Calculated properties

| formula | symmetry | system | method | result | expt. |
|---|---|---|---|---|---|
| Ga$_5$AlAs$_6$ | Cm | - | DFT-LDA | CBM effective mass 0.02 m_e | - |
| ZnGeN2 | P3m1 | +0.8% biaxial strain in the (10-10) plane | revPBE+D3(BJ) | cell volume per atom 11.8 Å3/atom | unstrained ZnGeN2 (Pna21): volume = 11.40 Å³/atom (diffraction) |
| SiO$_2$ | Ama2 | ε$_{biax}$ = +1% in the (100) plane | MACE-MPA-0 (machine-learned potential) | cell volume per atom 16.2 Å3/atom | unstrained SiO2 (P3221): volume = 12.57 Å³/atom (diffraction) |
| TaNbSb$_2$ | Imm2 | ε$_{biax}$ = -1.6% in the (100) plane | DFT (PBEsol) | E$_{strain}$ 4.787 meV/atom; avg. in-plane stress (+ = tension) -2.390 GPa | - |
| Ca$_2$Ge | P6$_3$/mmc | - | DFT (PBEsol) | DOS within ~0.2 eV of E$_F$ 0.089 states/eV per atom | - |
| TiGeN$_2$O | Cm | +3% [001]/[010] shear strain | r2SCAN meta-GGA | hole effective mass m$_h$* harmonically averaged over directions 1.373 m_e; E$_{strain}$ 1.100 meV/atom; τ$_{shear}$ 0.827 GPa | - |
| cubic SrRuO3 | Pm-3m | at 2.5 GPa | DFT (PBE) | cell volume per atom 12.5 Å3/atom | SrRuO3 (Pnma) at ambient pressure: volume = 12.08 Å³/atom (diffraction) |
| CoNi$_2$Fe | I$\bar{4}$m2 | - | DFT (PBEsol) | cell volume per atom 10.6 Å3/atom | - |
| Au$_3$PdCu$_4$Sn$_4$ | Amm2 | uniaxial strain ∥ [100]: -2.25% | DFT (PBEsol) | cell volume per atom 17.2 Å3/atom | - |
| TaHfC | P3m1 | - | DFT (PBE) | formation energy -0.62 eV/atom | - |
| HfZrTi$_2$O$_8$ | Pmm2 | - | r2SCAN meta-GGA | computed lowest direct band-gap energy E$_{dir}$ 2.700 eV | - |
| CoAl$_3$ | Pm$\bar{3}$m | ε = +2.4% along [111], all other strain components zero | SCAN | DOS within ~0.2 eV of E$_F$ 0.352 states/eV per atom; average electron speed at the Fermi level 5.811 10⁵ m/s | - |